Calculated properties

TiNbRh6In4 (space group Cmmm) / HSE06 / density of states within about 0.4 eV of the Fermi level 0.447 states/eV per atom
W2VS5Te (space group P3m1) / r2SCAN+D3(BJ) / bulk modulus 54 GPa
Ti2PtS6 (space group P-3m1), on the lattice of Hf2PtS6 / r2SCAN+D3(BJ) / Poisson's ratio (Hill average) 0.150
Ir3RuCu2 (space group P4mm) / SevenNet-l3i5 (machine-learned potential) / volume 13.9 Å³/atom
SrAlO3 (space group Pm-3m) / MACE-MPA-0 (machine-learned potential) / volume 11.5 Å³/atom
87R-silicon carbide (space group R3m) / MS-B86bl / calculated band gap 2.17 eV; vs measured: SiC (4H polytype, P63mc): band gap 3.26 eV
Ru2PtAl3 (space group Cmmm) / r²SCAN (remark: doubtful: the average over energy may be far from the value at the Fermi level itself, and can even change the other way) / density of states within about 0.2 eV of the Fermi level 0.227 states/eV per atom
defect chalcopyrite manganese gallium selenide / N12 / onset of strong absorption (10 per μm) 2.212 eV / reflectance at 589 nm 32.17 % / refractive index at 589 nm 3.597 / extinction coefficient at 589 nm 0.285 / refractive index at 193 nm 1.960 / extinction coefficient at 193 nm 1.889
TaCoNi2 (space group P4/mmm) / SevenNet-l3i5 (machine-learned potential) / lowest optical phonon at the zone centre (negative if imaginary) 121.3 cm⁻¹
Hf8Ni4As3P (space group Cm), +1.5% equibiaxial strain in (001) / r²SCAN / longest distance from Ni to its first shell of neighbours 2.993 Å / strain normal to the (001) plane -1.350 %
La4PTe3 (space group R-3m) / r²SCAN / volume 32.5 Å³/atom
Co2Rh3Al4 (space group Pmmm) / PET-OMat-S (machine-learned potential) / energy of formation -0.31 eV/atom
HfTiMo2Si4 (space group Pmm2) / r2SCAN+rVV10 (remark: doubtful: it includes the strain energy of another functional's geometry) / energy of formation -0.34 eV/atom
CsLiCdF6 (space group P-31c) / r²SCAN / density 3.729 g/cm³ / mean distance to the nearest neighbour 2.109 Å / lattice constant a 5.379 Å / lattice constant c 13.02 Å / mean distance from the Cd site to its 6 nearest neighbours 2.083 Å
Mg3Zn4STe6 (space group R3m) / PBEsol / hole mass (harmonic mean over directions) 0.330 m_e
ruthenium diselenide (RuSe2) (space group P-3m1) / rev-vdW-DF2 / bulk modulus 64 GPa
Cs2TcFCl5 (space group I4mm) / WC / calculated band gap 0.00 eV
PbGe8Si3 (space group P3m1) / GFN1-xTB (tight binding) (remark: without LO-TO splitting) / top optical phonon 362 cm-1
Ni3AuCu2Bi2 (space group Amm2) / optPBE-vdW / density of states within about 0.2 eV of the Fermi level 0.617 states/eV per atom
Hf4TaN4 (space group I4/m) / optB88-vdW / energy of formation -1.80 eV/atom
SrAuO2 (space group C2/m), -0.5% uniaxial strain parallel to [010] / MS-B86bl / energy relative to the unstrained cell 0.220 meV/atom / uniaxial stress, positive in tension -0.679 GPa
MgZn7S4Se4 (space group P3m1) / LDA (remark: doubtful: it includes the strain energy of another functional's geometry) / energy of formation -0.76 eV/atom
La3Cu2Cd4 (space group C2/m) / r²SCAN / volume 24.8 Å³/atom
Cs6H4ClF (space group C2/m) / PBEsol / mean electron mass 0.53 m_e
HfCo8 (space group I4/mmm), moments aligned ferromagnetically / TM / net moment 1.27 μB/atom
Y3Sc3RhPbSi (space group P-6) / AM05 (remark: doubtful: the average over energy may be far from the value at the Fermi level itself, and can even change the other way) / density of states within about 0.2 eV of the Fermi level 1.062 states/eV per atom
Cu3AsS3Se (space group Aem2) / vdW-DF2 / density of states within about 0.4 eV of the Fermi level 0.263 states/eV per atom
Pb2STe (space group Amm2) / r2SCAN+rVV10 / lattice constant a 4.533 Å / lattice constant b 4.362 Å / lattice constant c 12.16 Å / density 7.925 g/cm³ / mean distance to the nearest neighbour 2.852 Å
CrAl2 (space group Pnma), without spin polarization / LDA / density of states within about 0.4 eV of the Fermi level 0.949 states/eV per atom
BaHfSb2O8 (space group P-3m1) / HSE06 (remark: doubtful) / hole mass (harmonic mean over directions) 2.619 m_e
Ti2MoRh (space group Fm-3m) / LAK / calculated band gap 0.00 eV
PtS (space group P42/mmc) / r²SCAN / volume 18.7 Å³/atom; vs measured: volume 18.36 Å³/atom (diffraction)